Calculated properties

- monoclinic ordered Rb<sub>0.5</sub>Na<sub>0.5</sub>GeH<sub>3</sub> (space group No. 6): PBEsol bulk modulus 9 GPa
- trigonal ordered LaTlS<sub>0.5</sub>Se<sub>1.5</sub> (space group No. 156): ωB97X computed band gap 6.34 eV
- L21 InAg<sub>2</sub>Y: LDA+U density of states within about 0.4 eV of the Fermi level 0.353 states/eV per atom
- NbHgI4 (space group C2/m): r²SCAN+D3(BJ) energy of formation -0.61 eV/atom
- Cd4SSe2Te (space group Amm2): r2SCAN lattice constant a 4.367 Å, lattice constant b 8.743 Å, lattice constant c 12.34 Å, density 5.407 g/cm³, mean distance to the nearest neighbour 2.625 Å, mean distance from Cd to its 4 nearest neighbours 2.678 Å
- hexagonal PdLaAs (space group No. 194): r2SCAN (remark: without LO-TO splitting) top optical phonon 200 cm-1
- delafossite CoPdO<sub>2</sub>, +1.5% uniaxial strain parallel to [0001]: HSE12s (remark: without LO-TO splitting) top optical phonon 764 cm-1; vs measured: unstrained CoPdO2 (delafossite, R-3m): highest zone-centre phonon 730 cm⁻¹ (single crystal)
- tetragonal AlLu<sub>2</sub>CaO (space group No. 123), lattice parameters set to CaY<sub>2</sub>AlO values: HSE06 density of states within about 0.2 eV of the Fermi level 0.444 states/eV per atom
- Lu2IrNi3 (space group R-3m): PBEsol+DMFT largest lasting moment of a d shell in the paramagnet 0.099 μB, largest instantaneous moment of a d shell 1.038 μB, mass enhancement of the quasiparticles 1.353
- Mg2CdTeSe2 (space group P21): optB88-vdW energy of mixing from Mg2CdTe3 and Mg2CdSe3 in the Cmc21 structure 11.88 meV/atom
- rhombohedral ordered Sn<sub>0.25</sub>Si<sub>0.75</sub> (space group No. 166), ε<sub>biax</sub> = -1.5% in the (0001) plane: CHGNet 0.3.0 (machine-learned potential) (remark: without LO-TO splitting) top optical phonon 357 cm-1
- cubic FeCrV<sub>2</sub> (space group No. 225): revTPSS density of states within about 0.2 eV of the Fermi level 0.426 states/eV per atom, mean Fermi velocity 3.038 10⁵ m/s